Within PBE+D3(BJ), AlAs ([001] axis strained uniaxially by +4.5%) is found to have a static dielectric constant of 12. As measured, unstrained AlAs (F-43m) has a static permittivity of 10.06 (300 K, derived from the measured refractive index).
LaYO3 (P3m1) (at 5 GPa) was studied in PBEsol, where its static dielectric constant equals 19. In experiments on LaYO3 (Pnma), the static permittivity is 29 (film, La2O3 and Y2O3 combined 1:1).
rhombohedral GeSi5C5Sn (R3, No. 146) ((0001) in-plane biaxial strain of -1%) was studied in PBE, where its static dielectric constant equals 13.
Within PBE, tetragonal InYAl2N4 (P-42m, No. 111) is found to have a static dielectric constant of 11.
rhombohedral K4CdP2 (R-3m, No. 166) ([11-20] axis strained uniaxially by +0.8%) was studied in r2SCAN (remark: doubtful), where its static dielectric constant equals 8.
Within r2SCAN, rhombohedral GaAl4P4As (R3m, No. 160) (at 4 gigapascals) is found to have a static dielectric constant of 10.
Within PBEsol, GaN ((11-20) in-plane biaxial strain of +0.8%) is found to have a static dielectric constant of 11. When unstrained GaN (2H, P63mc) is measured, the static permittivity is 8.9.
orthorhombic Sc2InYN4 (Cmmm, No. 65) was studied in PBE (remark: doubtful), where its static dielectric constant equals 131.
Within LDA, Ba2AlTaO6 (P4/mmm) (remark: doubtful) is found to have a static dielectric constant of 33.
anatase TiO2 (I41/amd) (+1.5% shear strain between [110] and [001]) was studied in PBEsol (remark: doubtful: the differences between the cells may be largely numerical noise or rounding), where its static dielectric constant equals 48. Experimentally, unstrained TiO2 (anatase, I41/amd) has a static permittivity of 31.
Within PBEsol, rock salt BaO is found to have a static dielectric constant of 73. Measurements on it find a static permittivity of 34 (at 248 and 333 K, 600 MHz).
Within r2SCAN, layered LiCoO2 (R-3m, No. 166) ((0001) in-plane biaxial strain of +3%) is found to have a static dielectric constant of 15.
orthorhombic LaScInN3 (Imm2, No. 44) (fixed YScInN3 cell) was studied in PBEsol (remark: doubtful), where its static dielectric constant equals 89.
trigonal Hf4S7Se (P3m1, No. 156) ((0001) in-plane biaxial strain of -1.5%) was studied in PBE+D3(BJ) (remark: doubtful), where its static dielectric constant equals 33.
trigonal CaMg2As2 (P-3m1, No. 164) ((0001)-plane biaxial strain: +1.6%, cell clamped out of plane) was studied in PBEsol, where its static dielectric constant equals 17.
Within PBEsol, rhombohedral NaAgIBr (R3m, No. 160) is found to have a static dielectric constant of 10.
Within r2SCAN, trigonal InAl2N3 (P3m1, No. 156) (fixed GaAl2N3 cell) is found to have a static dielectric constant of 8.
rhombohedral InGaCdO4 (R3m, No. 160) (fixed InGaZnO4 cell) was studied in PBEsol (remark: doubtful), where its static dielectric constant equals 10.
hexagonal ZnSe (P6_3mc, No. 186) (fixed ZnS cell) was studied in PBEsol, where its static dielectric constant equals 9. Experimentally, unstrained ZnSe (F-43m) has a static permittivity of 8.8 (0 K, low-frequency capacitance).
Within LDA, orthorhombic HfSiO4 (Cmmm, No. 65) is found to have a static dielectric constant of 21. Measurements on HfSiO4 (amorphous) find a static permittivity of 15.
GaP was studied in PBEsol+D3(BJ), where its static dielectric constant equals 12. Measurements on it find a static permittivity of 11.1 (zincblende, 300 K).
hexagonal Ga2ScN3 (P6_3mc, No. 186) (fixed Ga2AlN3 cell) was studied in PBE, where its static dielectric constant equals 11.
Within PBE, orthorhombic SrTiO3 (Amm2, No. 38) ((010) in-plane biaxial strain of -1%) is found to have a static dielectric constant of 169. As measured, unstrained SrTiO3 (cubic, Pm-3m) has a static permittivity of 300.
zinc blende ZnS ([111] axis strained uniaxially by +0.8%) was studied in PBEsol, where its static dielectric constant equals 9. When unstrained ZnS (F-43m) is measured, the static permittivity is 8.9 (300 K, oscillator fit to infrared reflectivity).
GaAl5Sb6 (Pmm2) was studied in PBEsol (remark: doubtful), where its static dielectric constant equals 14.
Al2PAs (R3m) (+2.4% biaxial strain in the (0001) plane, other dimensions held) was studied in PBE, where its static dielectric constant equals 11.
Within PBE, perovskite CsCdF3 ((111) in-plane biaxial strain of +1%) is found to have a static dielectric constant of 10.
Within PW91, AlN is found to have a static dielectric constant of 9. Measurements on it find a static permittivity of 8.9 (hexagonal, at 1 MHz).
vacancy-ordered double perovskite Rb2SnCl6 (Fm-3m, No. 225) was studied in PBEsol, where its static dielectric constant equals 8.
alpha-Al2O3 (R-3c) was studied in PBEsol, where its static dielectric constant equals 10. As measured, Al2O3 (R-3c) has a static permittivity of 10 (substrate, at 10 GHz).
InAl2Sb3 (Imm2) was studied in PBEsol (remark: doubtful), where its static dielectric constant equals 15.
Within PBEsol, KI (Fm-3m) is found to have a static dielectric constant of 5. Experiment gives it a static permittivity of 4.94 (cubic, at 2 MHz).